Simulation summary

HfGeZrTiO$_8$ (Pm) / MACE-MPA-0 (machine-learned potential) / E$_{form}$: -2.99 eV atom⁻¹
SiO$_2$, slab model of the (0001) surface, about 9 Å thick / DFT-PBE / a: 5.023 Å / cell length b: 8.700 Å / mean nearest-neighbour (NN) spacing: 1.599 Å / vertical height h between the lowest and highest atoms: 8.434 Å
Al$_6$P$_4$SbAs (Cm) / DFT-PBEsol / calculated bandgap: 0.99 eV
SiGe (Pm), neutral Si antisite on the Ge site (Si$_{Ge}$) (site 8 of 8), 32-atom cell, Si-rich / DFT-r2SCAN (remark: doubtful: it includes the strain energy of another functional's geometry) / energy of formation: 0.11 eV
Hg$_2$SSe(11$\bar{2}$0) surface (P3m1), 6.4 Å film / DFT-PBEsol / E$_{surf}$: 0.19 J m-2
Al$_3$PAs$_2$(11$\bar{2}$0) surface (P3m1), 5.9 Å film / vdW-DF-cx (remark: doubtful: it includes the strain energy of another functional's geometry) / E$_{surf}$: 1.05 J m-2
LiNbO3-type LiTaO$_3$(11$\bar{2}$0) surface, 7.7 Å film / DFT-PBE (remark: doubtful: it includes the strain energy of another functional's geometry) / E$_{surf}$: 1.36 J m-2
vulcanite (CuTe) (Pmmn), 2D sheet, 3 layers / PBEsol+D3(BJ) / calculated bandgap: 0.00 eV
HfZrO$_4$(010) surface (Pc), 15.7 Å film / DFT-HSE06 / calculated bandgap: 5.31 eV
hexagonal Laves phase ZrAl$_2$, neutral missing Zr atom (v$_{Zr}$), 36-atom cell / DFT (LDA) / DOS within ~0.4 eV of E$_F$: 0.372 states/eV per atom
B$_2$Al$_3$P$_4$As (R3m), O atom occupying a P lattice site (O$_{P}$) (site 2 of 4), 1 in 16 / DFT-PBEsol (remark: doubtful) / ΔE$_{sub}$: -2.72 eV
Sc2InN3 (P-3m1), (10-10) surface, 11.2 Å film / DFT-PBEsol / calculated min. direct gap: 0.389 eV
cubic AlSb(110) surface, 10.9 Å film / DFT-r2SCAN / IP: 5.07 eV; vs measured: ionisation energy 5.15 eV (single crystal, (110) face, photoelectric threshold)
TiMoTe$_4$ (P$\bar{6}$m2), neutral interstitial O atom (O$_{i}$), 24-atom cell / rev-vdW-DF2 / DOS within ~0.4 eV of E$_F$: 0.373 states/eV per atom
Sr$_2$TiSnO$_6$ (C2/m), neutral missing O atom (v$_{O}$) (5-fold site), 30-atom cell, from the pure elements / MACE-MPA-0 (machine-learned potential) / energy of formation: 4.24 eV
YScIn$_2$N$_4$ (Pm), C atom occupying a N lattice site (C$_{N}$) (site 5 of 8), 6.25% C / DFT-PBEsol / a: 5.724 Å / cell length b: 3.327 Å / c-axis length: 10.85 Å / average distance from the impurity site to the 6 nearest atoms: 2.336 Å / relative change in mean atomic volume: 0.707 %
RbSrCO$_3$F, slab model of the (11$\bar{2}$0) surface, about 8 Å thick, with S for the outermost O / DFT-PBEsol / mean nearest-neighbour (NN) spacing: 1.875 Å / vertical height h between the lowest and highest atoms: 8.491 Å / distance from a substituted site to the nearest host atom in the film: 1.723 Å
Zn4Se3S (Pm-3m) / DFT (LDA) / DOS within ~0.4 eV of E$_F$: 0.315 states/eV per atom / largest normal-mode wavenumber at the simulation cell's Brillouin-zone center: 202.6 cm-1
CsPbBrCl$_2$ perovskite (P4/mmm) / DFT-r2SCAN / volume per atom: 38.3 Å³ per atom
LaCoAl$_4$ (Pmma), neutral Al antisite on the Co site (Al$_{Co}$), 24-atom cell / DFT-PBEsol / average outward movement of the atoms coordinating the defect site: 0.112 Å / maximum host-atom displacement: 0.202 Å
MgSiO$_3$ (C2/m) / MACE-MPA-0 (machine-learned potential) (remark: without LO-TO splitting) / highest Γ-point phonon frequency: 951 cm-1; vs measured: MgSiO3 (R-3): highest zone-centre phonon 802 cm⁻¹ (powder, 293 K, Raman spectroscopy)
TaNbP4 (Cm), (010) surface, 4.9 Å film / DFT-PBE / workfunction: 4.24 eV
In$_3$GaSe$_3$S (P3m1), neutral Se antisite on the S site (Se$_{S}$), 32-atom cell, from the pure elements / PBE+D3(BJ) / energy of formation: 0.25 eV
PbGe$_2$Si$_3$C$_3$Sn$_3$ (Cm) / MS2 / DOS within ~0.4 eV of E$_F$: 0.223 states/eV per atom